First-principles data

- BrCl₂IK₄ in P2/m, superlattice period 1 + 1: PBEsol+D3(BJ) cell volume per atom 32.2 Å³ per atom
- HfN₆Nb₂Ti₂Zr in P3m1, superlattice period 1 + 1: PBEsol cell volume per atom 10.5 Å³ per atom
- WMoCo3Ni3 in P3m1, 2 + 2 superlattice: MACE-MPA-0 (machine-learned potential) cell volume per atom 11.8 Å³ per atom
- LaAg2 in P6/mmm: r²SCAN cell volume per atom 24.7 Å³ per atom
- Co in Fm-3m: PET-OMat-S (machine-learned potential) cell volume per atom 10.9 Å³ per atom; vs measured: volume = 11.17 Å³/atom (diffraction)
- Sc2InN3 in Immm: PBE cell volume per atom 12.1 Å³ per atom
- Co₈PdRu in P2/c, superlattice period 2 + 2: MACE-MPA-0 (machine-learned potential) cell volume per atom 11.8 Å³ per atom
- GeSeSnTe in Pmc2₁: rev-vdW-DF2 cell volume per atom 28.1 Å³ per atom
- AlInP₂ in P-4m2: PBE cell volume per atom 23.4 Å³ per atom
- GePt₂Si in Pmn2₁: PET-OMAD-S (machine-learned potential) cell volume per atom 15.5 Å³ per atom
- Pb₂SeTe in R-3m: PET-OMAD-S (machine-learned potential) cell volume per atom 30.9 Å³ per atom
- FePdPt₂ in P4/mmm: EAM (force field) cell volume per atom 13.9 Å³ per atom
- LaCeCu2Sn2 in P-6m2, 2 + 2 superlattice: SevenNet-0 (machine-learned potential) cell volume per atom 24.1 Å³ per atom
- BaNiPdAs2 in P2/m, 2 + 2 superlattice: PBE cell volume per atom 21.4 Å³ per atom
- Li2SrTaNbO7 in P4/mmm, 2 + 2 superlattice: PBEsol cell volume per atom 11.7 Å³ per atom
- scandium orthoniobate in Cmmm: PBE cell volume per atom 12.1 Å³ per atom
- AlAsGaP in R3m: SevenNet-l3i5 (machine-learned potential) cell volume per atom 22.1 Å³ per atom
- AlGaSb₂ in P3m1, superlattice period 1 + 1: WC cell volume per atom 28.8 Å³ per atom
- Ba₂O₆TiZr in Pmm2: rigid-ion Morse (force field) (remark: doubtful) cell volume per atom 13.9 Å³ per atom
- CdPb₃S₂Se₂ in R3m, superlattice period 2 + 2: PBEsol cell volume per atom 25.4 Å³ per atom
- Pd2GeSi in Pmn21: PET-OMAD-S (machine-learned potential) cell volume per atom 15.2 Å³ per atom
- NbReW in Cmme, superlattice period 2 + 2: PBEsol cell volume per atom 15.8 Å³ per atom
- BaSrTi2O6 in P4mm, 1 + 1 superlattice: PBE cell volume per atom 12.9 Å³ per atom
- As₂In₃P in P3m1: PBEsol cell volume per atom 27.3 Å³ per atom